Formula & Symmetry & Case & expt. & Theory & Result \\
\hline
lithium vanadium sulfide Li$_{2}$VS$_{2}$ & P$\bar{3}$m1 & - & - & r2SCAN+rVV10 & ρ 2.82 g/cm³; energy above the convex hull of competing phases 79 meV per atom; cohesive energy E$_{c}$ 4.23 eV atom⁻¹ \\
lithium silver gallium oxide LiAgGa$_{2}$O$_{4}$ & P6$_{3}$/mmc & - & - & r²SCAN & calculated band gap 2.03 eV \\
NaAsS$_{2}$ & C2/c & - & NaAsS2 (P21/c): band gap 2.23 eV & r²SCAN & calculated band gap 1.57 eV \\
Tm2Fe2Br & P63/mmc & - & - & r²SCAN & formation energy -0.58 eV atom⁻¹ \\
Ni6IrCu & Fm-3m & double counting: fixed, kelvin: 600 & - & r2SCAN+DMFT at 600 K with a fixed double counting & magnetic-ion character at the poorer band edge in DMFT, set to 0 if gapless or if a wide band determines the gap 0.00 % \\
D03 TaW$_{3}$ & - & (110)-oriented surface & - & RPBE & ΔE_O (RPBE) -1.70 eV; ΔE_C (RPBE) 0.85 eV; carbon adsorption energy minus oxygen adsorption energy calculated with the RPBE functional 2.55 eV \\
3C-SiC & F-43m & - & smallest direct gap 6.0 eV (cubic, 300 K) & r2SCAN+rVV10 & calculated smallest valence-to-conduction band separation at the same k-point 5.02 eV \\
AlB2-type scandium diboride & - & (0001)-oriented surface & ScB2 (P6/mmm): work function 2.9 eV (Richardson constant 4.6, thermionic emission) & r²SCAN & electron work function 3.26 eV \\